DFT results

formula & space group & case & theory & remark & result & lab value \\
\hline
tetragonal GaPO₄ & I4̄, #82 & - & PBE+D3(BJ) & - & conduction-band effective mass 0.56 m_0 & - \\
orthorhombic NaZnHBr₂ & Pmmm, #47 & - & WC & - & hole effective mass mh* harmonically averaged over directions 0.797 m_0 & - \\
monoclinic TaNb₃N₄ & C2, #5 & - & PBE & doubtful & conduction-band effective mass 0.49 m_0 & - \\
W4Te7S & Cm & - & rev-vdW-DF2 & - & atomic volume 25 A^3/atom & - \\
orthorhombic SnWO₅ & Pmc2₁, #26 & - & PBEsol & doubtful & shortest center-to-vertex distance in the O coordination polyhedron 1.752 Å & - \\
trigonal GeSi₅C₆ & P3m1, #156 & - & GFN1-xTB (tight binding) & - & conduction-band effective mass 0.43 m_0 & - \\
tetragonal Al₂Cu & I4/mmm, #139 & at p = 6 GPa & PBEsol & - & lattice constant a 2.717 Å; cell length c 11.03 Å; crystal density 4.795 g/cm3; average nearest-neighbor distance ⟨dNN⟩ 2.571 Å; shortest center-to-vertex distance in the Al coordination polyhedron 2.571 Å; maximum first-shell Al–neighbour separation r_max 2.844 Å & Al2Cu (θ' (tetragonal), I4/mmm) at ambient pressure: a = 4.04 Å; Al2Cu (θ, I4/mcm) at ambient pressure: density 4.36 g/cm³ \\
orthorhombic LiLaCdAs₂ & Pmmm, #47 & - & PET-OMat-S (machine-learned potential) & without LO-TO splitting & top zone-centre optical mode 327 1/cm & - \\
orthorhombic PtGe₂ & Pnnm, #58 & - & PBE & - & average DOS within approximately ±0.2 eV of the Fermi level 0.372 states/eV per atom & - \\
Zn4S3Se & Pm & - & PET-OMAD-S (machine-learned potential) & - & formation enthalpy -0.8 eV per atom & - \\
triclinic Sc₂GaAl₃N₆ & P1̄, #2 & - & LAK & doubtful: it includes the strain energy of another functional's geometry & formation enthalpy -1.3 eV per atom & - \\
PtNiGe & I-4m2 & -0.75% biaxial strain in the (001) plane & PBE & - & average DOS within approximately ±0.2 eV of the Fermi level 0.329 states/eV per atom; average electron speed at the Fermi level 8.277 10⁵ m/s; strain energy per atom 0.889 meV atom⁻¹; direction-averaged in-plane stress σip (positive for tension) -1.097 GPa & - \\
cubic ReRu & Pm3̄m, #221 & - & MACE-MPA-0 (machine-learned potential) & - & formation enthalpy 0.5 eV per atom & - \\
monoclinic In₄GaAlN₆ & Cm, #8 & - & PBEsol & - & conduction-band effective mass 0.06 m_0 & - \\
tetragonal Ga₄NP₃ & P4̄m2, #115 & sheared by +4.5% between the [100] and [001] axes & r2SCAN & - & lowest ω_opt(Γ) (< 0 if imaginary) 89.50 1/cm & - \\
tetragonal YAl₃Te₄ & I422, #97 & - & SevenNet-0 (machine-learned potential) & - & lowest ω_opt(Γ) (< 0 if imaginary) -79.44 1/cm & - \\
monoclinic SnGe₆SeTe₆ & Cm, #8 & - & PBEsol & - & computed band gap Eg 0.4 eV & - \\
cubic TaCo₃ & Pm3̄m, #221 & using the TaRu₃ cell parameters & PBE & - & average nearest-neighbor distance ⟨dNN⟩ 2.756 Å; Co-site bond length averaged over the 12 nearest neighbours 2.756 Å & - \\
trigonal ZrPCl & P3m1, #156 & (0001) in-plane biaxial strain of +2.4% & r2SCAN+rVV10 & - & atomic volume 25 A^3/atom & - \\
cubic ZnAl₂O₄ & Fd3̄m, #227 & using the ZnGa₂O₄ cell parameters & r2SCAN & - & computed smallest direct gap 4.071 eV & - \\
tetragonal InBSb₂ & P4̄m2, #115 & - & PBEsol & doubtful & average DOS within approximately ±0.2 eV of the Fermi level 0.129 states/eV per atom & - \\
trigonal RbAu₃Se₂ & P3̄m1, #164 & under uniaxial strain of -0.75% in the [0001] direction & PBE & - & atomic volume 32 A^3/atom & unstrained RbAu3Se2 (P-3m1): volume 28.17 Å³/atom (diffraction) \\
NbS₂Cl₂ & - & two-dimensional (2D) nanosheet, using the NbS₂Br₂ cell parameters & PBEsol & - & E_vac − E_CBM 4.1 eV & - \\
orthorhombic Ti₂NbWCo₈ & Pmm2, #25 & (010) in-plane biaxial strain of +2% & PBEsol & - & atomic volume 12 A^3/atom & - \\
rhombohedral CuZnSn₂O₆ & R3, #146 & - & PBE & - & atomic volume 12 A^3/atom & - \\
B2 TiCo & - & - & PBE & - & atomic volume 13 A^3/atom & - \\
InVO4 & Cmmm & - & PBE & - & computed band gap Eg 0.6 eV & - \\
Sn2PO4Cl & Ama2 & +1.6% biaxial strain in the (001) plane & PBE & - & hole effective mass mh* harmonically averaged over directions 0.711 m_0 & - \\
tetragonal PbSi₄C₅ & I4̄m2, #119 & - & PBEsol & - & crystal density 5.421 g/cm3; average nearest-neighbor distance ⟨dNN⟩ 1.932 Å; lattice constant a 3.191 Å; cell length c 22.85 Å; Pb-site bond length averaged over the 4 nearest neighbours 2.205 Å & - \\
Mg4V2O7 & Cmce & - & r2SCAN & - & total magnetic moment per atom 0.0 Bohr magnetons per atom & - \\
orthorhombic AuCuO & Cmme, #67 & - & PBEsol & doubtful & computed band gap Eg 0.2 eV & - \\
cubic SrSnO₃ & Pm3̄m, #221 & - & r2SCAN & - & computed band gap Eg 2.2 eV & SrSnO3 (Pnma): band gap 3.9 eV (powder, 295 K, UV-Vis-NIR reflectance) \\